Simulation summary

At the PBE level, monoclinic ZnCa2Ge3H2 (Pm, #6) (+0.8% (100) biaxial strain) shows a density of states within about 0.2 eV of the Fermi level of 0.035 states/eV per atom, an energy relative to the unstrained cell of 0.839 meV/atom and a mean in-plane stress, positive in tension of 1.130 GPa.
At the SCAN level, PdCo2PtGe2 (P-6m2) shows a density of states within about 0.2 eV of the Fermi level of 0.413 states/eV per atom, a spin polarisation near the Fermi level of -24.50 % and a largest spin moment on one atom of 1.709 μB.
At the r2SCAN level, tetragonal MoSiAs (P4/nmm, #129) shows a density of states within about 0.2 eV of the Fermi level of 0.530 states/eV per atom, a shear modulus (Hill average) of 91.27 GPa, a Young's modulus (Hill average) of 231.9 GPa, an elastic constant C11 of 258.8 GPa, an elastic constant C12 of 143.8 GPa and an elastic constant C13 of 106.4 GPa.
At the PBEsol level, rhombohedral titanium tungsten carbide Ti4WC5 (R-3m, #166) ([0001] axis strained uniaxially by +2%) shows a density of states within about 0.2 eV of the Fermi level of 0.225 states/eV per atom, an energy relative to the unstrained cell of 5.555 meV/atom and a uniaxial stress, positive in tension of 9.173 GPa.
When Au (Fm-3m) is measured, the shear modulus is 27 GPa (polycrystal, pure, annealed), the Young's modulus is 80 GPa (fcc, 298 K), the C11 is 201.6 GPa (single crystal, 0 K) and the C12 is 163.1 GPa (single crystal, 300 K, adiabatic). At the PBE level, Au (gold) shows a density of states within about 0.2 eV of the Fermi level of 0.281 states/eV per atom, a mean Fermi velocity of 13.49 10⁵ m/s, a shear modulus (Hill average) of 20.60 GPa, a Young's modulus (Hill average) of 59.02 GPa, an elastic constant C11 of 162.2 GPa and an elastic constant C12 of 137.9 GPa.
According to PBEsol, cubic WHfEuKO6 (F-43m, #216) (under 3 GPa pressure) (remark: doubtful) has a density of states within about 0.2 eV of the Fermi level of 0.296 states/eV per atom and a spin polarisation near the Fermi level of 30.26 %.
According to PBE, tetragonal thallium zinc mercury bromide Tl2ZnHgBr6 (P4/mmm, #123) (under 4.5 GPa pressure) has a density of states within about 0.2 eV of the Fermi level of 0.043 states/eV per atom.
According to rVV10, H4FePtO4 (P2/m) has a density of states within about 0.2 eV of the Fermi level of 0.273 states/eV per atom, a spin polarisation near the Fermi level of -19.41 % and a largest spin moment on one atom of 3.366 μB.
As measured, HfN (Fm-3m) has a shear modulus of 174 GPa (rock salt), a Young's modulus of 464 GPa (NaCl type), a C11 of 679 GPa (295 K, neutron scattering) and a C12 of 119 GPa (rock salt). At the TPSS level, delta-hafnium mononitride shows a density of states within about 0.2 eV of the Fermi level of 0.306 states/eV per atom, a mean Fermi velocity of 10.84 10⁵ m/s, a shear modulus (Hill average) of 162.8 GPa, a Young's modulus (Hill average) of 409.2 GPa, an elastic constant C11 of 625.2 GPa and an elastic constant C12 of 107.7 GPa.
According to r2SCAN, orthorhombic tantalum tungsten oxide TaWO4 (Cmmm, #65) has a density of states within about 0.2 eV of the Fermi level of 0.404 states/eV per atom.
According to LDA, hexagonal ordered Sn0.25Si0.25Ge0.5 (P63mc, #186) (under biaxial strain of +1.6% in the (0001) plane, other dimensions fixed) has a density of states within about 0.2 eV of the Fermi level of 0.045 states/eV per atom.
According to PBEsol, Zn3CSe (P3m1) has a density of states within about 0.2 eV of the Fermi level of 0.087 states/eV per atom.
At the r2SCAN level, orthorhombic intermetallic NbRh (Pmma, #51) ([010] axis strained uniaxially by -2%) shows a density of states within about 0.2 eV of the Fermi level of 0.902 states/eV per atom, a mean Fermi velocity of 4.394 10⁵ m/s and a uniaxial stress, positive in tension of -7.309 GPa.
At the PBE level, Al3Fe (Pm-3m) (-3.6% biaxial strain in the (110) plane, other dimensions held) (remark: doubtful) shows a density of states within about 0.2 eV of the Fermi level of 0.683 states/eV per atom, a mean Fermi velocity of 3.825 10⁵ m/s, an energy relative to the unstrained cell of 37.59 meV/atom and a mean in-plane stress, positive in tension of -13.38 GPa.
At the LDA (VWN) level, trigonal NbPBr (P3m1, #156) (in the unit cell of NbAsBr) shows a density of states within about 0.2 eV of the Fermi level of 1.029 states/eV per atom and a mean Fermi velocity of 2.519 10⁵ m/s.
At the PBE+D3(BJ) level, trigonal ordered HfSe0.5Te1.5 (P3m1, #156) shows a density of states within about 0.2 eV of the Fermi level of 0.289 states/eV per atom.
According to PBE+D2, monoclinic intermetallic NbMo (P2/m, #10) has a density of states within about 0.2 eV of the Fermi level of 0.638 states/eV per atom.
According to LDA, trigonal palladium rhenium telluride PdReTe4 (P-3m1, #164) (under 3 GPa pressure) has a density of states within about 0.2 eV of the Fermi level of 0.887 states/eV per atom.
According to vdW-DF-C09, monoclinic nickel platinum silicide NiPt3Si4 (Pm, #6) (under biaxial strain of +3% in the (100) plane, other dimensions fixed) has a density of states within about 0.2 eV of the Fermi level of 0.318 states/eV per atom.
According to PBEsol, α-hafnium (under 1.5 GPa pressure) has a density of states within about 0.2 eV of the Fermi level of 0.789 states/eV per atom, a mean Fermi velocity of 3.533 10⁵ m/s, a Drude plasma energy (mean over directions) of 4.293 eV, a Drude plasma energy (in the basal plane) of 4.199 eV, a Drude plasma energy (along c) of 4.475 eV and a resistivity times mean free path, ρλ (mean over directions) of 13.47 10⁻¹⁶ Ω m².
At the PBEsol level, monoclinic AlGa3N3P (Cm, #8) ([001] axis strained uniaxially by -1%) shows a density of states within about 0.2 eV of the Fermi level of 0.020 states/eV per atom, an energy relative to the unstrained cell of 0.821 meV/atom and a uniaxial stress, positive in tension of -2.007 GPa.
According to PBE, tetragonal strontium niobium zirconium oxide Sr2NbZrO6 (P4/mmm, #123) has a density of states within about 0.2 eV of the Fermi level of 0.225 states/eV per atom.
At the PBEsol level, orthorhombic ordered Sn0.5Ge2.5V2 (Imm2, #44) shows a density of states within about 0.2 eV of the Fermi level of 0.765 states/eV per atom.
According to optB88-vdW, Hf2TiC3 (P-3m1) has a density of states within about 0.2 eV of the Fermi level of 0.143 states/eV per atom.